{"compound": "Nb2TaTiN4", "space_group": "P2/m, #10", "system": "at 2.5 GPa", "method": "PBE", "volume [Å³/atom]": 10.4}
{"compound": "Ga3ScMg2O8", "space_group": "Cm, #8", "system": "+1.5% biaxial strain in the (001) plane", "method": "MACE-MPA-0+D3(BJ) (machine-learned potential)", "volume [Å³/atom]": 11.2}
{"compound": "TaLi2SbO6", "space_group": "R-3, #148", "method": "PBEsol", "energy of formation [eV/atom]": -2.28}
{"compound": "Mo2SSe3", "space_group": "P2/m, #10", "system": "+3% shear strain between [010] and [001]", "method": "LDA", "calculated smallest direct gap [eV]": 1.235}
{"compound": "Nb2CSi", "space_group": "Pmmn, #59", "system": "at 4 GPa", "method": "MS2", "density of states within about 0.2 eV of the Fermi level [states/eV per atom]": 0.512}
{"compound": "SnTiCa2O6", "space_group": "P4/mmm, #123", "method": "SevenNet-0 (machine-learned potential)", "volume [Å³/atom]": 12.6}
{"compound": "C", "space_group": "Fd-3m", "system": "-1% biaxial strain in the (111) plane", "method": "PBE", "volume [Å³/atom]": 5.6, "experiment": "unstrained C (Fd-3m): volume 5.67 Å³/atom (303 K, diffraction)"}
{"compound": "Ga6InSb7", "space_group": "Imm2, #44", "system": "+0.75% uniaxial strain along [010]", "method": "PBEsol", "lattice constant a [Å]": 4.366, "lattice constant b [Å]": 30.79, "lattice constant c [Å]": 6.142, "density [g/cm³]": 5.574, "mean distance to the nearest neighbour [Å]": 2.663, "shortest distance from Sb to its first shell of neighbours [Å]": 2.649}
{"compound": "InCuCs2Br6", "space_group": "I4/mmm, #139", "system": "+1.5% biaxial strain in the (110) plane, other dimensions held", "method": "PBE+D3", "remark": "doubtful", "hole mass (harmonic mean over directions) [m_e]": 1.034}
{"compound": "Al2GaPAs2", "space_group": "I-4m2, #119", "method": "PET-OMAD-S (machine-learned potential)", "lowest optical phonon at the zone centre (negative if imaginary) [cm⁻¹]": 76.05}
{"compound": "Pb2SiGe3", "space_group": "Cm", "system": "+3.6% uniaxial strain along [001]", "method": "RPBE", "calculated band gap [eV]": 0.00}
{"compound": "Sc4YBN6", "space_group": "P4mm, #99", "method": "PBEsol", "calculated band gap [eV]": 0.00}
{"compound": "AlGa6InN8", "space_group": "P-42m, #111", "system": "-1.2% biaxial strain in the (001) plane", "method": "MACE-MPA-0+D3(BJ) (machine-learned potential)", "energy relative to the unstrained cell [meV/atom]": 2.251, "mean in-plane stress, positive in tension [GPa]": -2.578}
{"compound": "SnCdNa2", "space_group": "P63/mmc, #194", "method": "MACE-MPA-0 (machine-learned potential)", "volume [Å³/atom]": 27.6, "experiment": "volume 27.25 Å³/atom (diffraction)"}
{"compound": "GeMn2O4", "space_group": "Fd-3m, #227", "method": "AM05", "remark": "not the ground state; doubtful", "density of states within about 0.4 eV of the Fermi level [states/eV per atom]": 0.207, "spin polarisation near the Fermi level [%]": 54.85}
{"compound": "Sc5GaN6", "space_group": "P-3m1, #164", "method": "MACE-MPA-0 (machine-learned potential)", "lowest optical phonon at the zone centre (negative if imaginary) [cm⁻¹]": 86.03}